First-principles data

According to DFT-r2SCAN, Ga4SnO7 in Pmn21 has a volume of 14.6 Å³ per atom.

According to DFT-r2SCAN, rhombohedral lithium titanium nitride Li₂Ti₃N₄ in #166 has a volume of 9.1 Å³ per atom.

At the DFT-r2SCAN level, tetragonal Ru₃O₃F₈ in #124 shows a volume of 15.1 Å³ per atom.

At the DFT-r2SCAN level, hexagonal radium oxide RaO in #194 shows a volume of 27.4 Å³ per atom.

At the DFT-r2SCAN level, orthorhombic Zr-Sn compound Zr₂Sn in #62 (spin-unpolarized) shows a volume of 22.4 Å³ per atom.

According to DFT-HSE06, triclinic Al₈V₇O₂₅(BO₃) in #1 has a volume of 11.4 Å³ per atom.

At the vdW-DF3-opt2 level, trigonal AlGeTe in #164 shows a volume of 28.2 Å³ per atom.

According to DFT-r2SCAN, PaCoSn in F-43m has a volume of 21.3 Å³ per atom.

According to DFT-r2SCAN, orthorhombic Cu₃PSe₄ in #31 has a volume of 20.4 Å³ per atom. When it is measured, the volume is 20.39 Å³/atom (diffraction).

At the DFT-r2SCAN level, monoclinic lanthanum tantalum carbide La₂Ta₂C₃ in #12 shows a volume of 17.8 Å³ per atom.

At the DFT-r2SCAN level, monoclinic calcium gadolinium gold oxide Ca₈Gd₁₅AuO₃₂ in #12 shows a volume of 16.4 Å³ per atom.

At the DFT-r2SCAN level, orthorhombic barium scandium tin telluride BaSc₈Sn₂Te₈ in #51 shows a volume of 29.4 Å³ per atom.

At the r2SCAN+rVV10 level, orthorhombic cesium thallium bromide Cs₂TlBr₅ in #62 shows a volume of 37.4 Å³ per atom. In the lab, Cs2TlBr5 (Pnma) shows a volume of 37.94 Å³/atom (diffraction).

According to DFT-r2SCAN, hexagonal cesium tantalum oxide CsTa₃O₆ in #193 has a volume of 17.1 Å³ per atom.

According to r2SCAN+rVV10, monoclinic lead zirconium titanium oxide Pb₄ZrTiO₁₂ in #14 has a volume of 13.1 Å³ per atom.

At the r2SCAN+rVV10 level, triclinic Cs₇MgTe₅F₂₃ in #2 shows a volume of 20.4 Å³ per atom.